The (11-20) surface of CdGaSbTe [R3m] (8.8 Å film) was studied in r2SCAN, where its theoretical smallest direct gap equals 1.510 eV. Rb2 S4 Sc1 Y1 (11-20) [#164] (d_slab = 9.8 Å) was studied in LDA, where its theoretical smallest direct gap equals 1.682 eV. Within HSE12, a (11-20)-oriented slab of Cu1 Ir1 S2 (slab thickness of about 14 Å, indexed in the ordered cell, Ir atoms nearest the surface replaced with Rh) is found to have a theoretical smallest direct gap of 1.422 eV. A two-dimensional (2D) nanosheet of Hf1 Pt2 S6 [#148] (thickness of 2 layers) was studied in evGW0@r2SCAN, where its theoretical smallest direct gap equals 2.898 eV. wurtzite-derived beryllium silicon nitride (010) (d_slab = 5.7 Å) was studied in HSE06, where its theoretical smallest direct gap equals 5.444 eV. Within r2SCAN+rVV10, strontium hexafluorogermanate [#225] is found to have a theoretical smallest direct gap of 7.233 eV. Within HSE03, Al1 As1 In4 P4 (100) [#119] (d_slab = 6.2 Å) is found to have a theoretical smallest direct gap of 1.310 eV. A two-dimensional (2D) nanosheet of indium(III) bromide [#12] (1-layer slab) was studied in PBEsol+D3, where its theoretical smallest direct gap equals 2.963 eV. potassium tantalate (11-20) [#148] (d_slab = 10.9 Å) was studied in HISS, where its theoretical smallest direct gap equals 6.805 eV. Measurements on bulk KTaO3 (Pm-3m) find a smallest direct gap of 4.35 eV (single crystal, spectroscopic ellipsometry). Mg1 S1 Se1 Zn1 (10-10) [#186] (d_slab = 6.9 Å) was studied in N12-SX, where its theoretical smallest direct gap equals 3.382 eV. Cd2 S1 Te1 (100) [#31] (d_slab = 10.9 Å) was studied in HSE06, where its theoretical smallest direct gap equals 2.265 eV. Bi1 Ca1 Cu1 (10-10) [#189] (d_slab = 6.2 Å) was studied in HSE06 (remark: doubtful), where its theoretical smallest direct gap equals 0.296 eV. Within r2SCAN, the (101) surface of α-TeO2 [P41212] (8.1 Å film) is found to have a theoretical smallest direct gap of 2.788 eV. As measured, bulk TeO2 (alpha-TeO2 (paratellurite), P41212) has a smallest direct gap of 3.79 eV (powder, diffuse reflectance spectroscopy). Within r2SCAN+D3(BJ), Cs2Y2S3Te [P3m1] is found to have a theoretical smallest direct gap of 2.171 eV. Within r2SCAN, anti-CdCl2-type Cs2O [R-3m] is found to have a theoretical smallest direct gap of 1.831 eV. Measurements on it find a smallest direct gap of 2.2 eV (powder, 4.2 K, optical absorption). Hg1 Se1 Te1 Zn1 (11-20) [#156] (d_slab = 4.3 Å) was studied in HSE06, where its theoretical smallest direct gap equals 2.692 eV. The (100) surface of In2GaP2As [I-4m2] (6.1 Å film) was studied in HSE06, where its theoretical smallest direct gap equals 1.392 eV. Within HSE06+D3, Ce1 H2 O6 P2 [#164] is found to have a theoretical smallest direct gap of 3.433 eV. Within HSE03, Ag1 B1 O4 Zn2 (100) [#121] (d_slab = 9.5 Å) is found to have a theoretical smallest direct gap of 1.875 eV. A (100)-oriented slab of Ba2 Cu2 O3 (~13 Å thick, indexed on the ordered crystal's axes) was studied in HSE06, where its theoretical smallest direct gap equals 3.376 eV. Within PBEsol+D3(BJ), a two-dimensional (2D) nanosheet of 2H-tin disulfide (thickness of 3 layers) is found to have a theoretical smallest direct gap of 1.720 eV. In experiments on bulk SnS2 (CdI2 type, P-3m1), the smallest direct gap is 2.88 eV (single crystal, forbidden direct transitions, optical absorption). B2 Pb1 Se4 (100) [#97] (d_slab = 14.8 Å) was studied in HISS+SOC, where its theoretical smallest direct gap equals 2.032 eV. A two-dimensional (2D) nanosheet of F1 In1 Se1 [#12] (1-layer slab) was studied in BEEF-vdW, where its theoretical smallest direct gap equals 1.973 eV. chalcopyrite lithium aluminum telluride was studied in HSE06, where its theoretical smallest direct gap equals 3.126 eV.